DFT results

- NaNbO$_{3}$ (space group Amm2): GW (G0W0@PBE) calculated band gap E$_{g}$ 3.43 eV; vs measured: NaNbO3 (perovskite, Pbcm): band gap 3.3 eV
- AgIrMoW (space group Pmm2), +1.6% strain applied along the [100] axis: LDA calculated band gap E$_{g}$ 0.00 eV
- Cd$_{3}$SeTe$_{2}$ (space group P3m1): HSE06@PBE calculated band gap E$_{g}$ 0.92 eV
- AsIn$_{4}$N$_{3}$ (space group P-43m), +1.5% strain applied along the [111] axis: PBE calculated band gap E$_{g}$ 0.00 eV
- F$_{6}$FeK$_{3}$ (space group Fm-3m): PBE+rVV10L calculated band gap E$_{g}$ 1.50 eV
- ZnCdSSe (space group Pm), +2% uniaxial strain along [010], other dimensions held: HSE06@PBE calculated band gap E$_{g}$ 1.82 eV; vs measured: Cd0.5Zn0.5S0.5Se0.5 (wurtzite, P63mc): band gap 2.45 eV (film, 300 K, optical transmission)
- BInP$_{2}$ (space group R3m), (0001) plane strained biaxially by +2.4%: PBE (remark: doubtful: the gap is so narrow that the bands may be crossed or inverted) calculated band gap E$_{g}$ 0.05 eV
- rutile O$_{2}$Ti (space group P4$_{2}$/mnm), +1.5% shear, axes [001] and [100]: PBEsol calculated band gap E$_{g}$ 1.83 eV; vs measured: unstrained O2Ti (rutile, P42/mnm): band gap 2.9 eV (indirect)
- GeHf$_{2}$O$_{6}$ (space group C222): PBE calculated band gap E$_{g}$ 4.46 eV
- TiNbGeSi3 (space group C2): r2SCAN calculated band gap E$_{g}$ 0.00 eV
- wurtzite AlSb: HSE06@PBE calculated band gap E$_{g}$ 1.51 eV; vs measured: AlSb (cubic, F-43m): band gap 1.62 eV (298 K)
- AlInN$_{2}$ (space group C2/m): PBEsol calculated band gap E$_{g}$ 1.46 eV; vs measured: Al0.5In0.5N (alloy, wurtzite, P63mc): optical gap 2.56 eV (film, sputtered on sapphire, degenerate n-type 10^20-10^21 cm-3, Burstein-Moss shifted)